{"formula": "BaFe2OS2", "sg": "Pmmn", "xc": "DFT (r2SCAN)", "Curie Weiss temperature [K]": -479}
{"formula": "F7OV3", "sg": "C2221", "xc": "r2SCAN+U", "Curie Weiss temperature [K]": 570}
{"formula": "BaCuNa2O8V2", "sg": "C2/c", "experimental value": "Curie-Weiss temperature = -3 K (for Cu, roughly, by magnetic susceptibility, on a polycrystal)", "xc": "r2SCAN+U", "Curie Weiss temperature [K]": -1.7}
{"formula": "intermetallic V3Ir2Pt", "sg": "Imma", "xc": "DFT (r2SCAN)", "Curie Weiss temperature [K]": -174}
{"formula": "AgMnO8S2", "sg": "C2/m", "xc": "r2SCAN+U", "Curie Weiss temperature [K]": -5.2}
{"formula": "sodium silver aluminum fluoride (NaAg2AlF8)", "sg": "C2/m", "xc": "DFT (r2SCAN)", "Curie Weiss temperature [K]": -29}
{"formula": "langasite-type Ba3Fe3NbO14Si2", "experimental value": "Curie-Weiss temperature = -173 K (from the magnetic susceptibility)", "xc": "r2SCAN+U", "Curie Weiss temperature [K]": -128}
{"formula": "calcium vanadium oxide (CaV2O4)", "sg": "R3m", "experimental value": "CaV2O4 (Pnma): Curie-Weiss temperature = -418 K (from the magnetic susceptibility, on a single crystal)", "xc": "r2SCAN+U", "Curie Weiss temperature [K]": -77}
{"formula": "manganese tin fluoride (MnSnF6)", "sg": "P312", "xc": "r2SCAN+U", "Curie Weiss temperature [K]": -10}
{"formula": "gallium chromium fluoride (GaCrF3)", "sg": "P-1", "xc": "r2SCAN+U+rVV10", "Curie Weiss temperature [K]": -1110}
{"formula": "barium gadolinium aluminum selenide (Ba2GdAlSe5)", "sg": "P-1", "xc": "r2SCAN+rVV10", "Curie Weiss temperature [K]": -2.7}
{"formula": "hohmannite (Fe2O(SO4)2·8H2O)", "xc": "r2SCAN+U+rVV10", "Curie Weiss temperature [K]": -518}